DFT results

According to RPBE//rev-vdW-DF2, CF3CHCHC(CF3)O adsorbed on Al-terminated theta-CuAl2(001) (remark: the same calculation in rev-vdW-DF2 missed its lab check on binding energies) has a harmonic free energy of adsorption at 10 Pa (200 °C) of -0.28 eV, a harmonic free energy of adsorption at 10 Pa (300 °C) of 0.05 eV and a harmonic free energy of adsorption at 10 Pa (400 °C) of 0.37 eV.
According to r2SCAN, a Zn atom (neighbours O at 2.01, 2.01 and 2.15 Å; H at 1.68 Å; nearest metal Ga at 3.06 Å; 1.68 Å from the defect) at interstitial H (charge -1; as H on metal; nearest metals Zn at 1.7 Å, Ga at 1.7 Å, Zn at 3.1 Å, Ga at 3.2 Å and Zn at 3.2 Å) in a-GaZnO (Ga:Zn = 5:1) (remark: such values missed their lab check; a learned potential made the glass; usually not the lowest form at this charge; includes a lasting rearrangement of the glass) has a quadrupole coupling C_Q of ⁶⁷Zn of -18.4 MHz and a field-gradient asymmetry η of 0.87.
According to r2SCAN with semicore states, a Zn atom (bonded to 4 O at 1.93 to 2.06 Å) in amorphous oxide with a metal composition of In:Ga:Zn = 3:1:1 (no defects, quench #2) (remark: such values missed their lab check; a learned potential made the glass) has a quadrupole coupling C_Q of ⁶⁷Zn of 22.7 MHz.
According to r2SCAN, an H atom (neighbours In at 1.85 Å (which has 5 O), In at 2.13 Å (5 O); nearest O at 2.71 and 2.74 Å) at an O vacancy holding one H (charge +1; as H on metal; the missing O was bonded to 3 In; nearest metals In at 2.1 Å, In at 2.3 Å, In at 2.6 Å, In at 2.9 Å and In at 3.3 Å) in amorphous oxide with a metal composition of In:Ga:Zn = 5:1:6 (remark: such values missed their lab check, which had only other elements; a learned potential made the glass) has a quadrupole coupling C_Q of ²H of 0.052 MHz and a field-gradient asymmetry η of 0.10.
According to transition-state theory on HSE06-D3(BJ)//r2SCAN+rVV10, the reaction Ru(tmm)(CO)3 → Ru(tmm)(CO)2* + CO (Ru(tmm)(CO)3 = tricarbonyl(trimethylenemethane)ruthenium) at a full inhibitor layer of (tert-butyl)(dimethylamino)dimethylsilane (bound by SiMe2(tBu)(NMe2) + H* → SiC6H15* + C2H7N; 2.1 per nm²) on amorphous SiO2 surface with an OH density of 4.1 nm⁻² (at a gas pressure of 10 Pa, in a 1.45 nm² simulation cell) (remark: not checked against measurements; from a constrained structure, not a true saddle; one patch of a glass that a learned potential made; the slab has a lower form; with estimated vibrations) has a Arrhenius activation energy of the reaction from the adsorbed state (250 °C) of 2.17 eV, a log10 of the rate constant of the reaction from the adsorbed state in s⁻¹ (250 °C) of -9.0 and a log10 of the reaction probability per collision (250 °C) of -21.1.
At the r2SCAN level, an H atom (neighbours Zn at 1.64 Å (which has 3 O); nearest O at 2.53 and 2.71 Å) with the most spin in its sphere at an O vacancy holding two H (charge +1; as two H on metals; the missing O was bonded to 2 Ga and 2 Zn; nearest metals Ga at 1.8 Å, Zn at 2.1 Å, Ga at 2.7 Å, Zn at 3.0 Å and Zn at 3.6 Å) in amorphous InGaZnO4 of low density (5.24 g/cm³) (remark: a learned potential made the glass; the structure isn't a minimum in HSE06; this form is never the stable one in HSE06) shows a net s spin on the atom (in its PAW sphere) of 0.212 electrons.
According to r2SCAN-D4//ωB97X-D3(BJ), the reactant complex of the gas-phase reaction Al(CH3CH(CH3)O)(CH3)2 + Si(OCH3)(OSiH3)3 → Al(OSi(OSiH3)3)(CH3CH(CH3)O)(CH3) + C2H6 (singlet; second reactant: a molecular model of a methoxy group; surface modeled: silica) (remark: not checked against measurements) has an enthalpy at 298 K relative to the separated reactants of -97.1 kJ/mol.
At the scalar-relativistic r2SCAN level, an isolated neutral Be–Cd atom pair (lowest-energy state found, classical scattering from the repulsive branch, Be incident on Cd at rest, as a function of laboratory energy) (remark: not checked against measurements) shows a nuclear stopping cross section (at 108 eV) of 35.1 eV Å², a nuclear stopping cross section (at 324 eV) of 58.0 eV Å², a nuclear stopping cross section (at 1080 eV) of 84.1 eV Å² and a nuclear stopping cross section (at 3241 eV) of 106 eV Å².
According to HSE06+rVV10 on r2SCAN+rVV10 geometries, one Cd atom on a free-standing graphene membrane with a H-terminated nanopore made by removing one six-membered ring, with 6 rim atoms bearing one H each (remark: the same calculation in r2SCAN+rVV10 missed its lab check) has a binding energy (at its deepest site, against the free atom, positive if bound) of 0.22 eV, an energy relative to the free atom (at the transition state for passing through) of 2.59 eV, an energy relative to an adatom on the pristine sheet (at its deepest site) of -0.04 eV and an energy relative to an adatom on the pristine sheet (at the transition state for passing through) of 2.76 eV.
At the r2SCAN+rVV10 level, the reaction AlMe2* → AlMe* + Me* (further dissociation; following AlMe3 → AlMe2* + Me*; the grafted Al is bonded to four W of the surface) on bare W(110) (1.13 nm² cell) shows a Al-C distance at the transition state (a bond that the reaction breaks) of 2.12 Å and a lower bound on the transition state's imaginary frequency of 96 cm-1.
According to DD-PBE0 on r2SCAN+rVV10 geometries, orthorhombic GdAlO3 (remark: 4f levels left out) has a calculated band gap of 7.46 eV. Measurements on it find an optical gap of 7.08 eV (host exciton energy).
According to PBE0-D3(BJ), the gas-phase reaction Si(NMe2)3(OtBu) → Si(NMe2)2(OtBu) + NMe2 has a Si-N distance to the leaving ligand in the reactant of 1.719 Å, a total Wiberg-Mayer bond order to the leaving ligand of 0.82, a relaxed force constant of the bond that breaks of 418 N/m, a Bader charge on the leaving ligand in the reactant of -0.79 e and an electronic dissociation energy to unrelaxed fragments of 419 kJ/mol.
According to r2SCAN+rVV10, TiCl4 adsorbed on zinc-blende ZnS(110), with one H2S for each top Zn, a third of them split into SH and H (coverage 0.82 per nm², intact) has a deformation energy of the surface of 0.19 eV, a deformation energy of the adsorbate of 0.83 eV, an interaction energy of the deformed adsorbate and surface of -1.66 eV, a nonlocal dispersion term of the adsorption energy of -0.37 eV, a zero-point energy change on adsorption of 0.02 eV and a highest harmonic wavenumber of the adsorbate of 456 cm-1.
At the r2SCAN level, a Zn atom (bonded to 4 O; 3.54 Å from the defect) at interstitial H (charge +1; as a hydroxyl; nearest metals Zn at 2.3 Å, Ga at 2.4 Å, Ga at 2.8 Å, Zn at 3.0 Å and Zn at 3.1 Å) in a-GaZnO (Ga:Zn = 1:2) (remark: not checked against measurements; a learned potential made the glass; includes a lasting rearrangement of the glass; without the cell's charged background, about 0.2 eV higher per unit of positive charge; with the core hole its sign may differ) shows an initial-state Zn 1s binding-energy shift (relative to its element's mean in the defect-free film) of -0.34 eV and an initial-state Zn 1s binding-energy shift (relative to the same atom without the defect) of -0.02 eV.
At the r2SCAN+rVV10 on rev-vdW-DF2 geometries level, an ordered monolayer of the alcohol C18H38O (R-OH → RO* + H*, R = octadecyl, H* on a surface anion) on adsorbate-free α-Al2O3(0001) (3.41 molecules/nm², 2 per cell) (remark: this kind of calculation missed its lab check; such changes were mostly too negative) shows a change in work function on coating (the step in the vacuum level, with no band bending) of 0.33 eV.
At the PBEsol ΔSCF on r2SCAN+rVV10 geometries level, a surface Ru atom (bonded to H, 6 Al and 4 Ru; level with the adsorbate-free surface's top heavy atom) beside reacted SiH2I2 (split into SiH (on Ru), H (on Ru), I (on Ru) and I (on Al and Ru)) on clean RuAl(110) (θ = 1.00 nm⁻²) (remark: its lab check passed, but had no case like this; its calibration, in a metal, may not carry over; other products may be lower) shows a core-level Ru 3d5/2 binding energy (from the Fermi level, calibrated to one measured line) of 278.59 eV.
At the PBE0-D3(BJ) on r2SCAN+rVV10 geometries level, the reaction Si-H + HCl → Si-Cl + H2 of one molecule with one Si-H bond in hydrogenated amorphous silicon carbonitride (a-SiCN:H, 39 at.% H, Si36N22C28H54 cell) (local environment of one 1.5 Å bond selected for an energetically low transition state: target Si linked to 1 H, 2 N and 1 C, outgoing H to 1 Si) (remark: not checked against measurements; the glass is a bond-switching model) shows an energy of the molecule beside the bond before it reacts (relative to the free gas and the empty glass) of 0.26 eV.
According to CCSD(T)//ωB97X-D3(BJ), the gas-phase ion-pair dissociation e⁻ + SnOBr → SnO⁺ + Br⁻ + e⁻ (remark: not checked against measurements) has a thermochemical threshold energy at 0 K of 7.66 eV.
At the r2SCAN+rVV10 level, an unsupported 12-cation-layer (001) slab cleaved from ferroelectric o-HfO2 (Pca21) (polar direction c, 26 Å² surface cell with 1 H⁺ attached to the negative face and 1 OH⁻ to the positive face) (remark: not checked against measurements; sensitive to the arrangement of H) shows a vacuum level at the polarization's positive face minus that at its negative face of 0.62 eV.
According to PBEsol, Ru_6 cluster on the clean Ti-terminated TiN(111) surface (lowest-energy flat-lying configuration) (remark: the slab's magnetism may be an artefact) has a shortest Ru-Ru distance within the cluster of 2.61 Å, a shortest distance to a surface Ti atom of 2.39 Å, a net Bader charge on the cluster of -4.52 e, a net Hirshfeld spin moment on the cluster of 0.0 μB and an adhesion energy against the free cluster frozen in this shape (positive if bound) of 26.43 eV.
At the PBEsol ΔSCF on r2SCAN geometries level, a pair made of carbon incorporated on the nitrogen sublattice and oxygen incorporated on the nitrogen sublattice in AlN (charge 0, atom: Al with 1 C at 1.88 Å, 2 N at 1.88 Å and 1 O at 2.03 Å, 1.9 Å from the defect) (remark: such values missed their lab check, which had only other elements) shows a core-level Al 2p binding-energy shift (relative to the perfect crystal) of -0.07 eV.
At the HISS level, N on O's site in amorphous In-Ga-Zn oxide (In:Ga:Zn = 1:3:2) (at an O site originally bonded to Ga at 1.84 Å, Zn at 1.98 Å, Ga at 2.01 Å, Zn at 2.16 Å) (remark: a learned potential made the glass; not checked against measurements, and a related check on crystals missed; one site in one model) shows a transition level below conduction band (+1/-1) of 1.39 eV and a transition level above valence band (+1/-1) of 2.44 eV.
According to LAK on r2SCAN geometries, an O atom (bonded to 3 In; to 4 In without the defect; 3.86 Å from the defect) at interstitial H (charge -1; as a hydroxyl; nearest metals In at 2.6 Å, In at 2.7 Å, In at 2.8 Å, In at 2.8 Å and In at 3.1 Å) in am-In2O3 (remark: such values missed their lab check; a learned potential made the glass; it may ionize in a larger cell; metals trap two of the electrons, and in HSE06 such forms are almost never as stable as charge +1; includes a lasting rearrangement of the glass) has a quadrupole coupling C_Q of ¹⁷O of 4.59 MHz.
At the PBE0-D3(BJ)/SMD//B3LYP-D4 level, the aqueous cleavage of the Si-O bond of Si(OH)3-OAs(OH)2 (a cluster model of arsenic-doped oxide) by acid hydrolysis with H3O⁺ (extra explicit waters: 3, etchant: 1 M, mechanism: associative) (remark: this method missed its lab check; the change with temperature is unreliable; probably too high, as the hydronium must stay beside the bond) shows a log10 of the Eyring rate per bond in s⁻¹ (80 °C, 1 mol/L of etchant) of 0.0 and a log10 of the Eyring rate per bond in s⁻¹ (160 °C, 1 mol/L of etchant) of 0.5.